Crystal, Space group, System, Functional, Result, measured
VSeO₅, #62, on the lattice of SnSeO5, HSEsol, largest spin moment on one atom 0.938 μB, -
calcium zirconium titanium oxide Ca₂ZrTiO₆, #123, -, revPBE, calculated band gap 2.52 eV, -
In₂AlAsSb₂, #156, on the lattice of Ga2AlAsSb2, GGA-PBE, calculated band gap 0.00 eV, -
InGaAlP3, P3m1, +1% biaxial strain in the (0001) plane, r²SCAN, calculated band gap 1.44 eV, -
intermetallic MnCuCd₂, #123, -, MACE-MPA-0 (machine-learned potential), shear modulus (Hill average) 31.39 GPa; Young's modulus (Hill average) 83.36 GPa; elastic constant C11 105.7 GPa; elastic constant C12 56.56 GPa; elastic constant C13 76.08 GPa; elastic constant C33 102.4 GPa, -
Al₂SiO₅, #63, -, PET-OMat-S (machine-learned potential), volume 9.5 Å³ per atom, "Al2SiO5 (P-1): volume = 9.17 Å³/atom (298 K, diffraction)"
intermetallic CaMgCo₂Al₈, #65, -1% biaxial strain in the (001) plane, r²SCAN, density of states within about 0.4 eV of the Fermi level 0.263 states/eV per atom, -
Bi6TeSe5, P3m1, "-1.5% biaxial strain in the (0001) plane, other dimensions held", GFN1-xTB (tight binding), "energy relative to the unstrained cell 5.622 meV/atom; mean in-plane stress, positive in tension -2.284 GPa", -
YGa2N3, C2/c, -, mBJ, mean electron mass 0.24 electron masses, -
Fe₅B₂Si, #140, on the lattice of Mo5B2Si, GGA-PBEsol, mean distance to the nearest neighbour 2.210 Å; mean distance from the Fe site to its first shell of neighbours 2.531 Å, -
Li₂NbSbO₆, #146, -, GGA-PBEsol, density 4.792 g/cm³; mean distance to the nearest neighbour 1.976 Å; lattice constant a 5.230 Å; lattice constant c 14.24 Å; mean distance from the Sb site to its 6 nearest neighbours 2.010 Å, -
defect chalcopyrite zinc gallium sulfide, -, -, GGA-PBE, calculated smallest direct gap 2.267 eV, -
Cs2PbSnCl6, P4/mmm, -, GGA-PBE, bulk modulus 23 GPa, -
PtP2, Pa-3, on the lattice of PtAs2, GGA-PBEsol, mean distance to the nearest neighbour 2.350 Å; mean distance from the P site to its 4 nearest neighbours 2.452 Å, -
Bi2SSeTe, R3m, +1% biaxial strain in the (0001) plane, PBE+D3(BJ), "energy relative to the unstrained cell 1.409 meV/atom; mean in-plane stress, positive in tension 0.787 GPa", -
cubic cadmium(II) selenide, #216, -, GGA-PBE, volume 29.9 Å³ per atom, CdSe (P63mc): volume = 28.05 Å³/atom (diffraction)